When the lithium cerium uranium nitride Li₆CeU₂N₆ (P3̄) is calculated with r2SCAN, the μ_Ce is 0.83 μ_B, the μ_U is 1.32 μ_B and the μ_N is -0.07 μ_B.
We ran r²SCAN+U on Gd₂Cu(SeO₃)₄ (P2₁/c) and found that its μ_Gd is 6.90 μ_B and its μ_Cu is -0.70 μ_B.
We ran r²SCAN+U on the manganese vanadium oxide Mn₂V₄O₉ (C2/c) and found that its μ_Mn is 4.00 μ_B.
When the yttrium iron germanide YFe₄Ge₂ (P4₂/mnm) is calculated with r2SCAN, the μ_Y is -0.16 μ_B, the μ_Fe is 2.70 μ_B and the μ_Ge is -0.07 μ_B. In the lab, YFe4Ge2 (Pnnm) shows an ordered moment of 0.63 μB (polycrystal, for Fe, 1.5 K, neutron powder diffraction).
We ran r²SCAN+U+rVV10 on the thallium lead titanium bromide TlPbTiBr₆ (P1) and found that its μ_Ti is 0.87 μ_B.
We ran r2SCAN on Cr2Pt5Al (Pbam) and found that its μ_Cr is 3.24 μ_B and its μ_Al is -0.04 μ_B.
When (NH₄)₂NbCl₆ (Fm3̄m) is calculated with r²SCAN+rVV10, the μ_Nb is 0.63 μ_B.
We ran r2SCAN on the Fe-Ni compound Fe₇Ni (Im3̄m) and found that its μ_Ni is 1.08 μ_B.
We ran r2SCAN on the Hf-Ti-Mn compound HfTiMn₂ (P4/mmm) and found that its μ_Hf is -0.43 μ_B, its μ_Ti is -1.19 μ_B and its μ_Mn is 3.04 μ_B.
When the lithium silver neptunium sulfide Li₂AgNpS₄ (P2/m) is calculated with r2SCAN, the μ_Ag is -0.14 μ_B and the μ_Np is 2.63 μ_B.
We ran r2SCAN on the Hf-Ti-Al compound Hf₂TiAl₃ (P6₃/mmc) and found that its μ_Ti is 0.57 μ_B.
When tau-Co₂₁Al₂B₆ is calculated with r2SCAN, the μ_Al is -0.06 μ_B and the μ_B is -0.10 μ_B.
We ran r2SCAN on the cobalt iron silicide Co₂FeSi (P4/mmm) and found that its μ_Co is 1.47 μ_B, its μ_Fe is 3.16 μ_B and its μ_Si is -0.04 μ_B. In experiments on Co2FeSi (L2_1 full Heusler, Fm-3m), the ordered moment is 1.2 μB (for Co, 300 K, XMCD at L2) and the ordered moment is 2.6 μB (for Fe, 300 K, XMCD at L2).
We ran r²SCAN+U on the magnesium nickel niobium oxide Mg₃₀NiNbO₃₂ (P4/mmm) and found that its μ_Ni is -1.69 μ_B and its μ_Nb is 1.43 μ_B.
We ran r²SCAN+rVV10 on Ba3TlBr (P21/m) and found that its μ_Tl is -0.15 μ_B.
We ran r²SCAN+U on LaMnTeO6 (C2/c) and found that its μ_Mn is 3.36 μ_B.
When C15 ScCo₂ is calculated with r2SCAN, the μ_Sc is -0.43 μ_B and the μ_Co is 1.53 μ_B.
When CuNpF6 (P-1) is calculated with r²SCAN+U, the μ_Cu is -0.79 μ_B and the μ_Np is 2.53 μ_B.
When Ba3Al2UO8 (P-3m1) is calculated with r²SCAN+U, the μ_U is 1.66 μ_B.
We ran r2SCAN on the Pu-Pt compound Pu₂Pt (Pnma) and found that its μ_Pt is -0.04 μ_B.
We ran r2SCAN on Ca4GaBi (C2/c) and found that its μ_Ga is 0.03 μ_B and its μ_Bi is 0.03 μ_B.
We ran r2SCAN on the zinc niobium fluoride ZnNbF₆ (C2/m) and found that its μ_Nb is 0.49 μ_B.
When the gadolinium bismuth rhodium oxide Gd₃BiRh₄O₁₄ (R3̄m) is calculated with r2SCAN, the μ_Gd is 6.83 μ_B.
When the manganese americium oxide MnAmO₃ (Pnma) is calculated with r²SCAN+U, the μ_Mn is -3.33 μ_B and the μ_Am is 5.41 μ_B.
When Cs₂CmCl₈ (C2/m) is calculated with r²SCAN+rVV10, the μCm is 6.36 μ_B.
When the Fe-Ni-Pd compound FeNi₂Pd₆ (Fmmm) is calculated with r2SCAN, the μ_Fe is 3.49 μ_B and the μ_Ni is 1.02 μ_B.
We ran r2SCAN on Sc3Co2In (P4/mmm) and found that its μ_Co is 1.42 μ_B and its μ_In is 0.03 μ_B.
We ran r2SCAN on the niobium chromium nitride Nb₃Cr₃N (Fd3̄m) and found that its μ_Nb is -0.04 μ_B.
We ran r²SCAN+rVV10 on YbOCl (R3̄m) and found that its μ_Yb is 0.92 μ_B and its μ_O is 0.05 μ_B.
When the copper manganese chromium oxide CuMn₂CrO₆ (P1) is calculated with r²SCAN+U, the μ_Cu is -0.63 μ_B and the μ_Cr is 2.30 μ_B.
We ran r²SCAN+rVV10 on C₇H₇CeN₂O₈ (P1̄) and found that its μ_Ce is 0.89 μ_B.
When the Nb-Mn-Al compound NbMnAl₂ (P4/mmm) is calculated with r2SCAN, the μ_Nb is 0.06 μ_B, the μ_Mn is 3.17 μ_B and the μ_Al is -0.07 μ_B.